Computed values

CaF2 [Fm-3m], +0.5% biaxial strain in the (111) plane by LDA → cell volume per atom 12.7 Å³ per atom; vs observed: unstrained CaF2 (Fm-3m): volume = 13.59 Å³/atom (diffraction)
Sn2CdSeTe2 [P3m1, No. 156], on the lattice of Sn2GeSeTe2 by PBEsol → incompressibility 54 GPa
In8P3As5 [Pm, No. 6], Pm order with 46% unlike pairs by WC (remark: doubtful: it includes the strain energy of another functional's geometry) → formation energy -0.19 eV atom⁻¹
orthorhombic silicon diphosphide [Pbam, No. 55], +4.5% shear strain between [010] and [001] by PBE+D3(BJ) → computed VBM–CBM gap 0.62 eV; vs observed: unstrained SiP2 (Pbam): optical gap = 1.89 eV (300 K, optical absorption)
hexagonal boron nitride by LDA → polycrystalline shear modulus in the Voigt-Reuss-Hill approximation 95.13 GPa, aggregate Young's modulus Y (VRH) 232.2 GPa, C11 904.1 GPa, C12 206.9 GPa, C13 -2.39 GPa; vs observed: Young's modulus = 33.73 GPa (α, ceramic, 298 K, hot-pressed, perpendicular to pressing direction), C11 = 788 GPa (hexagonal layered, Brillouin scattering), C12 = 169 GPa (single crystal, 300 K); BN (cubic (c-BN), F-43m): shear modulus = 405 GPa
SnSeTe, 2D sheet, +2.4% biaxial strain in its plane by PBEsol → DOS within ~0.2 eV of EF 0.328 states/eV per atom, mean in-plane stress (σxx + σyy)/2 (negative in compression) 1.437 N/m
δ-MoN [P63mc] by LDA → DOS within ~0.4 eV of EF 0.398 states/eV per atom
Al3P2As [P3m1, No. 156] by PET-OMAD-S+D3(BJ) (machine-learned potential) → cell volume per atom 20.7 Å³ per atom
Ta3Nb3C2S4 [P-3m1, No. 164] by MACE-MPA-0 (machine-learned potential) → C44 16.84 GPa, Poisson's ratio (Voigt–Reuss–Hill average) 0.387, longitudinal sound speed in the polycrystalline material 4.984 km/s, aggregate shear-wave velocity VS 2.137 km/s, Debye temperature ΘD from the average sound velocity 294.7 K
Li2TaOsO6 [R3, No. 146] by PBEsol → cell volume per atom 10.3 Å³ per atom
Ge2PBr, 2D sheet, +2.4% uniaxial strain along a shortest lattice vector, other dimensions held by PBE → electron effective mass 0.18 m_e
InAl2Sb3 [P3m1, No. 156], +1% uniaxial strain along [1-100] by PBE → mean transverse strain ε_trans -0.245 %
MgHgZn2S4 [P3m1, No. 156] by PBE+D3 (remark: doubtful: it includes the strain energy of another functional's geometry) → formation energy -0.83 eV atom⁻¹
B6PN5 [P31m] by PBEsol → hole effective mass (harmonic mean over directions) 0.663 m_e
PdAuIn8 [C222] by PBE (remark: doubtful) → DOS within ~0.2 eV of EF 0.458 states/eV per atom
KLiNb2O6 [R32, No. 155] by SevenNet-0 (machine-learned potential) (remark: without LO-TO splitting) → ω_max(Γ) 861 cm⁻¹
Sr3CaPtO6 [R-3c, No. 167] by PBE → cell volume per atom 14.7 Å³ per atom
HgHF [F-43m, No. 216] by HSE06@PBE → computed VBM–CBM gap 1.71 eV
WGeSi [Cm, No. 8], +2% uniaxial strain along [010] by r²SCAN → DOS within ~0.2 eV of EF 0.110 states/eV per atom, total energy per atom referenced to zero strain 7.173 meV per atom, axial stress under uniaxial loading (tensile positive) 8.120 GPa
K2Na2OI2 [I4/mmm], at 1 GPa by HSE06@PBE → computed direct band gap 3.045 eV
KScNb2O6 [Amm2] by SevenNet-0 (machine-learned potential) (remark: without LO-TO splitting) → ω_max(Γ) 651 cm⁻¹
Y2Sc2AlN5 [R-3m, No. 166] by PBEsol → cell volume per atom 11.8 Å³ per atom
LiInHf2O6 [R3, No. 146], +2% uniaxial strain along [0001], other dimensions held by PBE0@PBE → computed direct band gap 6.551 eV
CdZnGa4O8 [C2/m, No. 12], +0.5% biaxial strain in the (001) plane by HSE06@PBE → computed VBM–CBM gap 2.30 eV
Cd2SeTe [P3m1, No. 156] by PET-OMat-S (machine-learned potential) → polycrystalline shear modulus in the Voigt-Reuss-Hill approximation 13.72 GPa, aggregate Young's modulus Y (VRH) 36.79 GPa, C11 58.18 GPa, C12 31.65 GPa, C13 25.74 GPa, C33 65.31 GPa
WCrSe4 [P-6m2, No. 187], +4.5% shear strain between [1-100] and [0001] by rev-vdW-DF2 → avg. NN distance rNN 2.486 Å, minimum first-shell distance around Cr 2.436 Å, distance from Cr to its farthest first-shell neighbor 2.443 Å
Mo4S5Se3 [Pm], -1.6% biaxial strain in the (001) plane by GFN1-xTB (tight binding) → electron effective mass 0.86 m_e
Ca4GeBr4 [P-43m, No. 215] by PBE → computed direct band gap 0.480 eV
Ni6MnO8 [R-3m, No. 166] by PET-OMat-S (machine-learned potential) → cell volume per atom 10.0 Å³ per atom; vs observed: Ni6MnO8 (Fm-3m): volume = 9.60 Å³/atom (diffraction)
MoSiC2 [P-4m2, No. 115] by PBEsol → DOS within ~0.2 eV of EF 0.686 states/eV per atom, mean carrier speed at the Fermi energy 3.849 10⁵ m/s
Mg2SnSiN4 [I-4, No. 82], +3% biaxial strain in the (001) plane by PBEsol → cell volume per atom 12.4 Å³ per atom
SnGePCl, 2D sheet, +1.5% biaxial strain in its plane by PBE (remark: doubtful: the k-points may have missed a band edge, or a crossing of bands) → electron effective mass 0.54 m_e